With mBEEF, we obtain for Ag1 Li1 Mo1 O4 [I$\bar{4}$] a V/N of 16.0 Å³ per atom. With PBEsol, we obtain for B1 In6 P2 Sb5 [R3m] a V/N of 30.0 Å³ per atom. With HISS, we obtain for Hf1 N4 V1 Zr2 [C2] (ISPIN = 1) a V/N of 11.1 Å³ per atom. Experimentally, O4 P1 Sc1 (I41/amd) has a volume of 10.50 Å³/atom (diffraction). Calculations on O4 P1 Sc1 [P6$_{2}$22] with r2SCAN yield a V/N of 17.8 Å³ per atom. Measurements on Li1 O3 Ta1 (R3c) find a volume of 10.57 Å³/atom (293 K, diffraction). With PBEsol, we obtain for Li1 O3 Ta1 [Pnma] a V/N of 10.2 Å³ per atom. In the lab, O2 Si1 (P3221) at ambient pressure shows a volume of 12.57 Å³/atom (diffraction). With r2SCAN, we obtain for O2 Si1 [Ama2] (at 8 GPa) a V/N of 12.3 Å³ per atom. As measured, unstrained NiO (Fm-3m) has a volume of 9.08 Å³/atom (diffraction). Calculations on rock-salt NiO ((001) biaxial strain, ε = +1.6%) with revTPSS (remark: not the ground state) yield a V/N of 9.4 Å³ per atom. With PBEsol, we obtain for Mg1 Mn5 Te6 [P3m1] a V/N of 31.1 Å³ per atom. With HSE03, we obtain for Co1 Fe13 Ir2 [P4/mmm] a V/N of 12.7 Å³ per atom. With PBEsol, we obtain for F6 Ge1 K2 Mn1 [R$\bar{3}$] ((0001) biaxial strain, ε = -2%) a V/N of 15.2 Å³ per atom. Calculations on Se2 Sr1 Te1 [P4mm] with r2SCAN yield a V/N of 29.4 Å³ per atom. Calculations on Mo4 W3 [Fmm2] (at 6 GPa) with PBEsol yield a V/N of 15.2 Å³ per atom.